Computed values

Hf1 O6 Pb2 Sn1 (space group R3) was studied in LAK, where its mean electron mass equals 0.85 electron masses.
Al1 Ga1 S1 Se1 Te1 (space group P1) was studied in r²SCAN, where its mean distance from Te to its 2 nearest neighbours equals 2.584 Å.
Within PBEsol, Li2 Ta3 (space group I4/mmm) is found to have a lowest optical phonon at the zone centre (negative if imaginary) of 91.21 cm⁻¹.
Within PBEsol+SOC, Ru2Cu3 (space group I4/mmm) is found to have a theoretical band gap of 0.0 eV.
Nb1 O4 Sc1 (space group C2/m) was studied in PBEsol, where its static permittivity equals 22.
V3O4 (space group I4/mmm) (on the lattice of Ti3O4) was studied in PBEsol (remark: doubtful), where its density of states within about 0.2 eV of the Fermi level equals 0.881 states/eV per atom, its spin polarisation near the Fermi level equals 27.91 % and its largest spin moment on one atom equals 1.328 μB.
ordered Ge0.3Si0.7 (space group R3m) (+1.5% biaxial strain in the (0001) plane) was studied in GFN1-xTB (tight binding), where its volume equals 23 Å³ per atom.
cubic perovskite BaFeO3 (at 1.5 GPa) was studied in rSCAN, where its net moment equals 0.8 μB per atom. In the lab, BaFeO3 (cubic perovskite, Pm-3m) at ambient pressure shows a saturation moment per atom of 0.7 μB (powder, in a saturating field, magnetisation).
Within PBEsol, Al2 Ga1 In1 N4 (space group R-3m) (-3% uniaxial strain along [0001], other dimensions held) is found to have a theoretical band gap of 2.2 eV.
Within PBEsol, thortveitite (Sc2Si2O7) (space group C2/m) (+0.5% uniaxial strain along [001]) is found to have an energy relative to the unstrained cell of 0.149 meV/atom and a uniaxial stress, positive in tension of 0.838 GPa.
S4 Se1 Sn1 (space group P2/m) was studied in LDA (VWN), where its theoretical smallest direct gap equals 1.459 eV.
Within HSE03, LaZnPO (space group R-3m) (-4.5% uniaxial strain along [11-20], other dimensions held) is found to have a theoretical band gap of 1.6 eV. When unstrained LaZnPO (phase not stated) is measured, the optical gap is 1.7 eV (direct allowed; weak absorption tail below 3 eV, assigned with bulk data and calculations, optical absorption).
Ag1 La2 Rh2 (space group P2/m) was studied in PET-OMat-S (machine-learned potential), where its volume equals 24 Å³ per atom.
Within HSE06, I1 K2 O6 Y1 (space group Fm-3m) (+3% biaxial strain in the (001) plane, other dimensions held) is found to have a lowest optical phonon at the zone centre (negative if imaginary) of 117.8 cm⁻¹.
Cu2 S2 Se1 Si1 (space group Imm2) was studied in SCAN, where its theoretical band gap equals 0.5 eV.
Cd4SeTe3 (space group Pm) (-1% biaxial strain in the (001) plane) was studied in HSE06 (remark: without LO-TO splitting), where its top optical phonon equals 174 cm⁻¹.
Al2 As2 In1 N1 (space group Imm2) was studied in LAK (remark: doubtful: it includes the strain energy of another functional's geometry), where its energy of formation equals -0.6 eV per atom.
Hf1 Lu2 Mg1 O6 (space group R3) was studied in r²SCAN, where its shear modulus (Hill average) equals 77.05 GPa, its Young's modulus (Hill average) equals 197.8 GPa, its elastic constant C11 equals 293.1 GPa, its elastic constant C12 equals 136.2 GPa and its elastic constant C13 equals 86.92 GPa.
Within PBEsol, Pt1 Ti1 Zr1 (space group P4/nmm) is found to have a density of states within about 0.2 eV of the Fermi level of 0.621 states/eV per atom, a shear modulus (Hill average) of 61.04 GPa, a Young's modulus (Hill average) of 162.6 GPa, an elastic constant C11 of 244.0 GPa, an elastic constant C12 of 119.8 GPa and an elastic constant C13 of 136.7 GPa.
FeIr7 (space group Fm-3m) was studied in SevenNet-0 (machine-learned potential) (remark: not the ground state), where its volume equals 14 Å³ per atom.
Ag1 Cu1 S4 Tl2 (space group I-42m) (+3.6% biaxial strain in the (001) plane) was studied in LDA, where its energy relative to the unstrained cell equals 8.927 meV/atom and its mean in-plane stress, positive in tension equals 1.700 GPa.
rock-salt AlN (-2.4% biaxial strain in the (001) plane) was studied in PBEsol, where its volume equals 8 Å³ per atom. In experiments on unstrained AlN (P63mc), the volume is 10.43 Å³/atom (diffraction).
Within MACE-MPA-0 (machine-learned potential), Ge4 Mo1 Ta1 Ti6 (space group C2/m) is found to have an energy of formation of -0.5 eV per atom.
Within SOGGA11-X, Ga1 H1 K1 P1 (space group P3m1) is found to have a theoretical band gap of 4.6 eV.